DFT results

1. Cu$_4$Ag$_2$Ni (space group No. 107), P = 12 GPa: PBEsol volume 11.9 Å³/atom
2. rock-salt strontium monosulfide (space group No. 225): PBE+D3(BJ) volume 27.0 Å³/atom; vs expt.: volume = 27.14 Å³/atom (diffraction)
3. Bh PtCo: PBEsol volume 13.1 Å³/atom; vs expt.: PtCo (P4/mmm): volume = 13.34 Å³/atom (diffraction)
4. RuNi (space group No. 166): MACE-MPA-0 (machine-learned potential) volume 12.6 Å³/atom
5. Sn$_2$CdMgO$_6$ (space group No. 8), -2% strain applied along the [100] axis: PET-OMat-S+D3(BJ) (machine-learned potential) volume 13.0 Å³/atom
6. CrNb$_2$Si$_6$ (space group No. 21): PET-OMat-S (machine-learned potential) volume 13.9 Å³/atom
7. LuGaAl2O6 (space group Cm): PBEsol volume 10.8 Å³/atom
8. YSc2InAs4 (space group I4/mmm): r²SCAN volume 22.5 Å³/atom